r²SCAN predicts that ordered Ge0.5Si0.5O2 (No. 65) ([100] axis strained uniaxially by +2%) has a length of lattice vector a of 6.168 angstrom, a b of 6.124 angstrom, a cell parameter along the c axis of 2.757 angstrom, a D_calc of 5.252 g/cm³, a mean NN distance of 1.815 angstrom and a shortest Si–X distance (X in the first shell) of 1.786 angstrom. PET-OMAD-S (machine-learned potential) gives RuCuAl4 (P4/mmm) (remark: without LO-TO splitting) a top zone-centre optical mode of 392 1/cm. PBE+D3(BJ) predicts that cadmium monosulfide (No. 187) has a volume of 20.5 A^3/atom. As measured, CdS (F-43m) has a volume of 24.81 Å³/atom (diffraction). PET-OMat-S (machine-learned potential) predicts that ordered Sc0.5In0.5N (No. 166) ((0001)-plane biaxial strain: -0.8%) has a strain energy of 1.962 meV atom⁻¹ and a mean biaxial stress (tension positive) of -3.233 GPa. PBE gives Li2TaSbO6 (R3) (remark: without LO-TO splitting) a top zone-centre optical mode of 822 1/cm. GW (G0W0 from PBEsol) predicts that GaAl2N3 (P3m1) (P3m1 order with 17% unlike pairs) has a theoretical band gap E_g of 4.37 eV. In experiments on GaAl2N3 (alloy, P63mc), the band gap is 4.87 eV (film, optical transmittance and reflectance). PBEsol gives C1 Ge1 Si2 (No. 122) ((100)-plane biaxial strain: +1.5%) a strain energy of 4.749 meV atom⁻¹ and a mean biaxial stress (tension positive) of 3.530 GPa. SevenNet-0 (machine-learned potential) gives Cd5S4Te (R3m) (-0.75% uniaxial strain along [0001]) a volume of 28.0 A^3/atom. SevenNet-0 (machine-learned potential) predicts that SrCaRu2O6 (I-42m) (+2% uniaxial strain along [100]) has a strain energy of 1.585 meV atom⁻¹ and a σ (uniaxial, tension positive) of 2.077 GPa. PBE gives ScGa2AlO6 (R3) (-2.4% uniaxial strain along [0001]) a hole conductivity effective mass (directional harmonic mean) of 1.073 mₑ. PBEsol predicts that O1 Pb2 S1 (No. 166) has an E_f of -0.73 eV per atom. AM05 predicts that Sr2SnZrS2O4 (I4/m) has a volume of 17.0 A^3/atom. HSEsol predicts that O6 Sr2 Ti1 V1 (No. 123) has a theoretical band gap E_g of 0.00 eV. PBEsol predicts that Ga3AlN4 (Pm) (at 4 GPa) has a hole conductivity effective mass (directional harmonic mean) of 0.586 mₑ. GW (G0W0 from PBE) predicts that cesium triiodogermanate (No. 160) has a theoretical band gap E_g of 1.63 eV. When it is measured, the band gap is 1.63 eV. PBE+D3(BJ) predicts that La1 Te6 Y1 (No. 38) ((001)-plane biaxial strain: +2.4%) has a length of lattice vector a of 4.423 angstrom, a b of 4.421 angstrom, a cell parameter along the c axis of 25.23 angstrom, a D_calc of 6.687 g/cm³, a mean NN distance of 3.168 angstrom and a shortest La–X distance (X in the first shell) of 3.268 angstrom.